Calculated properties

| compound | space group | case | experiment | method | remark | computed band-gap energy [eV] |
|---|---|---|---|---|---|---|
| In₂TiBr₆ | P4/mnc | - | - | HSE06 | - | 1.69 |
| BaPbUO₆ | P4/nmm | - | - | r2SCAN | - | 2.08 |
| Tl₂InAlTe₄ | I4̄2m | - | - | HSE06 | - | 1.09 |
| Lu₃SeSF₅ | R3m | - | - | G0W0 with spin-orbit coupling | - | 3.77 |
| ErIr₄B₄ | P4₂/nmc | - | band gap = 0 eV (CeCo4B4 type, a metal, no gap) | PBE | 4f levels left out | 0.00 |
| MnFe3N | P4/mmm | - | - | r2SCAN | - | 0.00 |
| matlockite-type BiOBr | - | - | band gap = 2.87 eV | rev-vdW-DF2 | - | 2.13 |
| K₂HgRuCl₆ | Fm3̄m | - | - | HSE06 | - | 0.00 |
| RaMgCl4 | I41/a | - | - | HSE06 | - | 6.51 |
| HgSc₂F₈ | C2/m | - | - | r2SCAN | - | 3.90 |
| ordered Mg₀.₇₅Zn₀.₂₅Se | Pm3̄m | - | - | HSEsol | - | 0.18 |
| RaVHO2 | C2/m | - | - | r²SCAN+U+rVV10 | - | 1.47 |
| delafossite-type CuNbN₂ | - | - | optical gap = 1.3 eV (optical absorption onset) | HSE06 | - | 1.17 |
| LiMn2Cr2O8 | Imm2 | - | - | r2SCAN | - | 0.19 |
| SnTe₂S₆ | P3̄1m | - | - | PBE | - | 0.93 |
| MgVO₂(OH)₂ | Cc | - | - | HSE06 | - | 2.55 |
| Li₂Ba₂BeSi₅O₁₄ | C2 | start: r²SCAN | - | GW (G0W0@r²SCAN) | - | 8.21 |
| ZrIr₃B₂ | P6/mmm | - | - | r2SCAN | - | 0.00 |
| BiAuS2 | P3121 | - | - | HSE06 | - | 1.28 |
| Ba3Tm2S6 | R-3c | - | - | DD-RSH-CAM | 4f levels left out | 3.80 |
| Ca₃PtI₄ | P3̄m1 | - | - | r²SCAN+rVV10 | - | 1.63 |
| Pb2OF2 | P42/nmc | - | - | HSE06 | - | 3.75 |
| KBiP2S6 | P21 | - | optical gap = 2.3 eV (give or take 0.1, at room temperature, by diffuse reflectance, on a powder) | PBE | - | 2.23 |
| Rb2HfF6 | P-3m1 | - | - | HSE06 | - | 9.54 |
| RbBaAlF₆ | P3m1 | - | - | HSE06 | - | 9.83 |
| SrLaTiMoO₆ | Pc | - | - | HSE06 | - | 2.03 |
| MnFeRhSi | F4̄3m | - | - | r2SCAN | - | 0.00 |
| YRh₂Bi | Fm3̄m | - | - | r2SCAN | - | 0.00 |
| NaAlSi | F4̄3m | - | NaAlSi (P4/nmm): band gap = 0 eV (a metal, no gap) | HSE06 | - | 0.84 |
| Li₂PdO₃ | C2/m | - | band gap = 2.29 eV (UV-vis diffuse reflectance) | QSGW | - | 4.15 |
| Li7SbTe2 | I4/mmm | - | - | HSE06 | - | 1.69 |
| MnCoRuSi | F4̄3m | - | - | r2SCAN | - | 0.00 |